[r2SCAN] antifluorite sodium polonide: electronic contribution to the dielectric constant from r2SCAN = 4.55
[PBE] Na2PdS2 (Cmc21): calculated E_g = 0.9 eV
[HSE06] Rb₂LiInI₆ (Fm-3m, cubic): calculated E_g^dir = 1.29 eV
[HSE06] AgIF₆ (Fm-3m, cubic): ΔE_f = -1.4 eV/atom
[HSEsol] CsRbNaSb (P-3m1, trigonal): calculated E_g = 1.0 eV
[PBE] BaTm₂O₄ (Cmcm, orthorhombic): volume per atom = 15 Å^3/atom
[derived from a Pourbaix diagram (r²SCAN+U, with tabulated energies of ions and oxides)] NiWO4 (P2/c): max. ΔG_pbx per Ni atom (pH 0, 1.23 to 1.8 V) = 0.73 eV
[r2SCAN] Li₂SnSe₃ (Imm2, orthorhombic): electronic contribution to the dielectric constant from r2SCAN = 5.30
[r2SCAN] CsCdAlTe₃ (P222₁, orthorhombic): magnetic moment = 0.0 Bohr magnetons per atom
[r2SCAN] NaNiSn₃ (Pm-3m, cubic): magnetic moment = 0.0 Bohr magnetons per atom
[r2SCAN] ZnTh₂HfP₂N₈ (P1, triclinic): ΔE_f = -1.2 eV/atom
[r2SCAN] BiMnRuO₆ (P-31c, trigonal): volume per atom = 12 Å^3/atom
[r2SCAN] ErPdPt₂ (P4/mmm, tetragonal): energy released on O₂ uptake = 7.94 eV per molecule, gravimetric O₂ uptake in the first step = 1.2 %
[r2SCAN] ScPt₂Sn₂ (P2₁/m, monoclinic): calculated E_g = 0.0 eV
[HSE06] ordered TiNBr₀.₅Cl₀.₅ (Pmm2, orthorhombic): calculated E_g = 1.6 eV
[HSE06] RbScHfO₄ (P-1, triclinic): ΔE_f = -3.2 eV/atom
[a fit to the RPA's screening (on r²SCAN's bands)] NaMgAs (Pnma, orthorhombic): screening wave vector = 1.11 Å⁻¹
[r²SCAN+U] La₂ZnVO₆ (P2₁/c, monoclinic): maximum local moment m_max = 0.78 μB, net magnetization = 0.10 T, energy of the lowest non-ferromagnetic order relative to the ferromagnetic state = 1 meV per magnetic atom
[r2SCAN] Li4SnO4 (C2/m): volume per atom = 10 Å^3/atom
[PBEsol] TiMo₂C₂ (Pnma, orthorhombic): ΔE_f = -0.5 eV/atom
[r2SCAN] BaPd₂Zn₃ (Cmcm, orthorhombic): density = 7.59 g/cc, E_coh = 2.97 eV/atom, D(E_F) = 0.50 per eV per atom
[PBE] SrAgBi (P6₃mc, hexagonal): magnetic moment = 0.0 Bohr magnetons per atom
[r2SCAN] Ru₂VIn (Fm-3m, cubic): magnetic moment = 0.0 Bohr magnetons per atom
[r²SCANh] ilmenite CdTiO3 (R-3): calculated E_g = 4.4 eV [expt.: CdTiO3 (R-3): band gap = 3.98 eV (film, 125.07 nm, UV-Vis transmission)]
[r²SCAN+U] Mo₇O(P₂O₇)₆ (Amm2, orthorhombic): ΔE_f = -2.3 eV/atom
[PBE] HfFe₆Ge₆ (P6/mmm, hexagonal): density = 8.81 g/cc, energy relative to competing phases = -12 meV atom⁻¹, E_coh = 4.72 eV/atom, D(E_F) = 0.57 per eV per atom
[r²SCAN+U+rVV10] Ca₃Fe₂O₅Cl₂ (I4/mmm, tetragonal): magnetic moment = 0.0 Bohr magnetons per atom
[r²SCANh] HgAsO₃ (P-31m, trigonal): calculated E_g = 2.6 eV
[r²SCANh] RaTiO₃ (Pm-3m, cubic): magnetic moment = 0.0 Bohr magnetons per atom
[r2SCAN] alpha-Pb3V2O8 (C2): magnetic moment = 0.0 Bohr magnetons per atom
[optB86b-vdW] CsSnSb (P6₃mc, hexagonal): volume per atom = 41 Å^3/atom
[PBE] CoAl₃ (P4₂/mnm, tetragonal): density = 3.79 g/cc, energy relative to competing phases = 22 meV atom⁻¹, E_coh = 4.22 eV/atom, D(E_F) = 0.21 per eV per atom